Calculated properties

Calculations on Li₂BaSiSe₄ (P3₁21, no. 152) with HSEsol yield an energy of formation of -1.4 eV per atom.
Calculations on BaMg(CO₃)₂ (R-3, no. 148) with r2SCAN+rVV10 yield an energy of formation of -2.4 eV per atom. Experiment gives BaMg(CO3)2 (R-3c) a formation enthalpy of -2351 kJ/mol (298.15 K, temperature dependence of the solubility product).